Computed values

Calculations on chalcopyrite CuInS2 with r2SCAN0 yield a computed band gap of 2.08 eV. When it is measured, the band gap is 1.5 eV (chalcopyrite).

Calculations on ordered In0.5Ga0.5Se [No. 156] (+4.5% shear strain between [11-20] and [0001]) with HSE06+D3 yield a computed band gap of 1.33 eV.

Calculations on CoBr3 [C2/m] (on the lattice of RhBr3) with evGW0@r2SCAN yield a computed band gap of 2.65 eV.

Calculations on gallium aluminum selenide (GaAlSe3) [No. 9] with HSE06 yield a computed band gap of 2.34 eV.

With MS2, we obtain for the Ti-Al compound Ti2Al [No. 194] (on the lattice of Ti2Sn) a computed band gap of 0.00 eV.

With B3LYP, we obtain for LiAlS2 [P-4m2] a computed band gap of 4.84 eV.

Calculations on Cd2Hg4Se3S3 [No. 1] with PBEsol+D3(BJ) yield a computed band gap of 0.00 eV.

With TASK, we obtain for bismuth indium telluride (BiIn3Te6) [No. 160] a computed band gap of 0.00 eV.

Calculations on HfS2BrCl [No. 1] with HSE06+D3 yield a computed band gap of 2.61 eV.

With LDA, we obtain for gallium carbide (Ga4C3) [No. 166] (+1.6% biaxial strain in the (0001) plane) a computed band gap of 0.24 eV.

Calculations on titanium zirconium niobium silicide (TiZrNb2Si2) [No. 107] with r2SCAN+SOC yield a computed band gap of 0.00 eV.

With HSE06@PBE, we obtain for LiAsF6 [No. 148] a computed band gap of 7.54 eV.

Calculations on MgSe [R3m] with WC yield a computed band gap of 2.56 eV. Experiment gives MgSe (zinc blende, F-43m) a band gap of 4.05 eV (300 K).

With r2SCAN0, we obtain for GeSi3 [Cmcm] a computed band gap of 1.82 eV.

Calculations on strontium silver antimonide (SrAg4Sb2) [No. 166] with HSE06 yield a computed band gap of 0.00 eV.

Calculations on calcium tin telluride (Ca2SnTe3) [No. 164] with mTASK yield a computed band gap of 2.32 eV.

Calculations on Heusler MnFe2Si (-1.5% uniaxial strain along [001]) with LDA yield a computed band gap of 0.00 eV.

With EV93, we obtain for AlB3P4 [No. 8] (+1.6% biaxial strain in the (010) plane) a computed band gap of 0.65 eV.

Calculations on Mg2Sc2S2Se3 [No. 164] (on the lattice of Mg2Ga2S2Se3) with DD-RSH-CAM yield a computed band gap of 2.14 eV.

Calculations on MoSSe [No. 8] (+2.25% biaxial strain in the (100) plane) with GW (G0W0@r2SCAN) yield a computed band gap of 1.02 eV. When MoSSe (P3m1) is measured, the optical gap is 1.68 eV (film, 1 layer, photoluminescence).

With HSE06, we obtain for the Ba-La-Ru compound BaLa2Ru [No. 160] a computed band gap of 0.00 eV.

Calculations on the La-Ag-Cd compound La2AgCd3 [No. 187] with PBEsol+SOC yield a computed band gap of 0.00 eV.

With r2SCAN+rVV10, we obtain for the Ru-Rh compound RuRh5 [No. 65] a computed band gap of 0.00 eV.

Calculations on the Ba-Au-In compound BaAu2In [No. 166] with MS1 yield a computed band gap of 0.00 eV.